Computed values

## SrMgPtGe2 [I-4m2], +2.25% biaxial strain in the (001) plane
HSE12 results
calculated band gap: 0.00 eV

## Al1 Mg1 Rh2 [P4/mmm, #123]
PBEsol results
volume: 13.8 Å³ per atom

## ZrAuIn [F-43m]
r2SCAN results
lattice constant a: 6.468 Å
density: 9.895 g/cm³
mean distance to the nearest neighbour: 2.801 Å

## Mg3CdO4 [Cmmm]
SevenNet-0 (machine-learned potential) results
volume: 10.8 Å³ per atom

## As1 Ca4 O1 Sb1 [I4mm, #107], (100) in-plane biaxial strain of +0.8%
HSE06 results
calculated band gap: 1.80 eV

## Ag3Al2GaSe6 [C2]
SevenNet-0 (machine-learned potential) results
transverse speed of sound in a polycrystal: 1.695 km/s
elastic Debye temperature: 193.1 K

## Co2 Fe8 Ga1 Sn1 [I4/mmm, #139]
r2SCAN results
density: 8.322 g/cm³
mean distance to the nearest neighbour: 2.510 Å
lattice constant a: 4.241 Å
lattice constant c: 16.71 Å
mean distance from Ga to its 14 nearest neighbours: 2.755 Å
mean distance from Sn to its 14 nearest neighbours: 2.759 Å

## dimagnesium silicate (Mg2SiO4) [P-3m1, #164]
MACE-MPA-0 (machine-learned potential) results
formation energy: -2.90 eV per atom
lab value: Mg2SiO4 (Pnma): formation enthalpy = -2177 kJ/mol (298 K, Kubaschewski's thermochemical tables)